Within HSE06, Ca2In (space group Cmcm) (at 3 GPa) is found to have a volume of 29.8 Å³ per atom. In the lab, Ca2In (Pnma) at ambient pressure shows a volume of 32.53 Å³/atom (diffraction). Within HSE06, chalcopyrite CdSnP2 is found to have a lattice constant a of 5.932 Å, a lattice constant c of 11.58 Å, a density of 4.776 g/cm³, a mean distance to the nearest neighbour of 2.532 Å, a shortest distance from Cd to its first shell of neighbours of 2.582 Å and a longest distance from Cd to its first shell of neighbours of 2.582 Å. When CdSnP2 (I-42d) is measured, a = 5.901, c = 11.514 Å (chalcopyrite, 298 K) and the density is 4.853 g/cm³ (chalcopyrite, X-ray). Within PET-OMat-S (machine-learned potential), trigonal Cd4SSe3 (space group P3m1, trigonal) is found to have a formation energy of -0.63 eV per atom. Within PBEsol, rhombohedral Na4CdAs2 (space group R-3m, rhombohedral) ((0001) biaxial strain, ε = -1.2%) is found to have a mean electron effective mass of 0.14 electron masses. monoclinic InAl3STe5 (space group Cm, monoclinic) (P = 4.5 GPa) was studied in LDA (remark: doubtful), where its mean electron effective mass equals 0.22 electron masses. Within r2SCAN, monoclinic LaMoN3 (space group P21/m, monoclinic) (+2% equibiaxial strain in (001), other strain components zero) is found to have an energy relative to the unstrained cell of 11.69 meV/atom and a mean in-plane stress, positive in tension of 5.510 GPa. rhombohedral CoAg4Al3 (space group R3m, rhombohedral) (ferromagnetic) was studied in N12 (remark: doubtful: it includes the strain energy of another functional's geometry), where its formation energy equals -0.09 eV per atom. Within PBEsol, orthorhombic Mg4La2NdCu4 (space group Immm, orthorhombic) is found to have a volume of 21.7 Å³ per atom.